Within Stillinger-Weber (force field), an isolated sheet of MoSeTe (+1% biaxial strain in its plane) is found to have a ΔE vs. the undeformed cell of 2.432 meV/atom and an average in-plane stress (tensile positive) of 1.118 N/m. Al4AsBa2P3 (P21) (-0.5% uniaxial strain along [100]) was studied in PBE+D4, where its CBM effective mass equals 0.49 m0. cesium gold oxide (CsAu3O2) (P-3m1) was studied in PET-MAD-S 1.6 (machine-learned potential) (remark: doubtful: it relaxed to a cell whose proportions differ from the given one's by over 8%), where its lowest zone-centre optic mode frequency (negative when imaginary) equals 31.96 cm⁻¹. Within GGA-PBE, strontium lead oxide (SrPbO3) (Pm-3m) is found to have an E_f of -1.60 eV per atom. Experimentally, SrPbO3 (Pnma) has a formation enthalpy of -949.4 kJ/mol (powder, 298.15 K, isoperibol solution calorimetry in 6M HCl). Within HSE, scandium aluminum nitride (Sc3AlN4) (Pmmm) is found to have a calculated band-gap energy of 1.34 eV. AgP2Se6W (C2) was studied in rev-vdW-DF2, where its volume per atom equals 24.1 A^3/atom. Within r²SCAN, aluminum gallium oxide (AlGa3O6) (R-3) is found to have a CBM effective mass of 0.29 m0. Within MACE-MPA-0 (machine-learned potential), indium lithium selenide (InLiSe) (P4/mmm) is found to have a bulk modulus B_0 of 23 GPa. Within GFN1-xTB (tight binding), Ti3CN2 (P-3m1) (+1% biaxial strain in the (11-20) plane) is found to have a volume per atom of 9.5 A^3/atom. Within HSE06@PBE, thallium bromide (TlBr) (F-43m) is found to have a calculated direct band gap of 3.840 eV. Experiment gives TlBr (CsCl structure, Pm-3m) a smallest direct gap of 3.02 eV (4.2 K, X6+ to X6-). HfO4Si (P-3m1) (on the lattice of GeSiO4) was studied in HSE06@PBE, where its calculated band-gap energy equals 5.39 eV. Experimentally, unstrained HfO4Si (amorphous) has a band gap of 6.0 eV. CaFe2S4 (I41/amd) (at 3 GPa) was studied in PET-OMat-S (machine-learned potential), where its volume per atom equals 17.1 A^3/atom.